Calculations on CoFeZr (#74) with r2SCAN+Gutzwiller yield a ratio of the Gutzwiller effective mass to the band mass of 1.20.
Calculations on the AlLaSi2(10-13) surface (#164) with r2SCAN yield a work function φ of 3.94 eV.
With r2SCAN, we obtain for FeMn2Ge3 (#65) a largest atom-resolved magnetic moment of 2.44 Bohr magnetons, a magnetic polarization J of 0.81 T, a magnitude of the spin polarisation P at the Fermi energy of 6 % and an energy by which FM order is favored over the best competing order of 7.6 meV per magnetic atom.
Calculations on Sc5Sb3S (P63/mcm) with r2SCAN yield a ratio of the DOS at EF to the average DOS on the emptier side of 1.68 and an avg. density of states g(E) (emptier side) of 0.37 per eV per atom.
Calculations on GaMnB (#65) with PBEsol+DMFT at 600 K with a fixed double counting, paramagnetic yield a DMFT bandgap Eg in the PM phase of 0.0 eV, a DMFT mass renormalization of 2.18, a linear specific-heat coefficient γ (DMFT, per f.u.) of 12.7 mJ/(mol K²), a largest equal-time local moment along one axis in DMFT of 2.12 Bohr magnetons and a largest dynamically screened local magnetic moment along a single axis in the paramagnetic phase (DMFT) of 0.93 Bohr magnetons.
With the RPA on a reaction (on r2SCAN's orbitals), we obtain for CuPt-ordered Ga2AsP (#160) a RPA-calculated energy liberated on incorporation of O2 of 6.44 eV per molecule.
Calculations on cubic perovskite BaLiH3 with diffusion Monte Carlo on cohesion (with LDA's fixed nodes) yield an E_coh (DMC) of 2.77 eV per atom.
Calculations on NaCl-type CsF with r2SCAN+rVV10 yield a density ρ of 4.79 g cm⁻³, an energy relative to competing phases of -359 meV atom⁻¹ and an E_coh of 3.75 eV per atom. As measured, it has a density of 4.64 g/cm³ (single crystal) and a cohesive energy of 3.68 eV per atom (heats of formation).
Calculations on the NiCo3(20-21) surface (#194) with r2SCAN yield a work function φ of 4.77 eV.
Calculations on the (310) surface of spinel CuTi2S4 (Fd-3m) with PBEsol yield a work function φ of 5.20 eV.
Calculations on ZrSbSe (Immm) with HSE06+D3 yield a theoretical bandgap energy of 0.00 eV.
Calculations on NiAs-type BiPt with the RPA on formation and cohesion (on r2SCAN's orbitals) yield an E_coh (RPA) of 4.32 eV per atom and a formation energy from exact exchange plus RPA correlation (EXX+RPA) of -0.273 eV per atom.
Calculations on the (210) surface of Fe3Rh (P4/mmm) with r2SCAN yield a surface energy γ of 2.65 J m⁻².
With HSE06, we obtain for InSnF3 (Cm) a theoretical bandgap energy of 2.47 eV.
With r2SCAN, we obtain for SrLaTe2 (R-3m) a shear modulus of 25 GPa and a Young's modulus of 63 GPa.
With r2SCAN, we obtain for As2Te2Se (R-3m) a density ρ of 5.77 g cm⁻³, an energy relative to competing phases of 19 meV atom⁻¹ and an E_coh of 2.59 eV per atom.
Calculations on Co2PrB2 (#139) with r2SCAN yield a shear modulus of 96 GPa and a Young's modulus of 237 GPa.
Calculations on AlInLi2Te4 (#82) with r2SCAN+rVV10 yield a shear modulus of 13 GPa and a Young's modulus of 34 GPa.
Calculations on YSb3Te6 (#11) with GLLB-SC yield a theoretical bandgap Eg from the GLLB-SC potential of 0.77 eV.
With r2SCAN, we obtain for Al2ScCON (#160) a density ρ of 3.50 g cm⁻³, an energy relative to competing phases of 3 meV atom⁻¹ and an E_coh of 6.24 eV per atom.
With HSE06, we obtain for Li2GeTeO6 (#146) a theoretical bandgap energy of 5.26 eV. In the lab, it shows a band gap of 4.65 eV (powder, diffuse reflectance).
With r2SCAN+U, we obtain for Sr(VO)2(PO4)2 (Fdd2) a bulk elastic modulus of 117 GPa.
With r2SCAN, we obtain for InTi2 (#164) a volume of 18.7 Å3/atom.
With r2SCAN, we obtain for SrHg5 (P6/mmm) a bulk elastic modulus of 32 GPa.